Fe₂O₃ [C2/m] / r2SCAN+U+rVV10 / average volume per atom 11.0 Å³/atom [measured: Fe2O3 (R-3c): volume 10.09 Å³/atom (diffraction)]
HfAuNaF₆ [P6̄] / hybrid DFT (HSE06) / calculated Eg (direct) 3.78 eV
La2NiSnO6 [P21/c] / DFT (r2SCAN) / average volume per atom 12.9 Å³/atom
GaPt₂I₇ [I4₁], compare: mixture / PBEsol against the same mixture / formation energy with respect to competing phases (PBEsol) 80 meV atom⁻¹